DFT results

compound; symmetry; system; functional; calculated Eg [eV]; lab value
SnGeSe2; Pmc21; sheet, 1 layer; HSE06@PBE; 1.48; -
2H-WTe2; -; free-standing 2D crystal, 1-layer; rev-vdW-DF2; 1.12; WTe2 (6-layer polytype, Pmn21): band gap = 0.03 eV (film, doped, 2 layers, 10 K, ARPES)
In2S3; R-3c; (10-11) surface, 8.2 Å film; HSE06@PBE; 2.18; bulk In2S3 (I41/amd): band gap = 2.1 eV
rutile GeO2; -; -; revPBE+D3(BJ); 1.69; band gap = 4.68 eV (rutile, 10 K, optical absorption)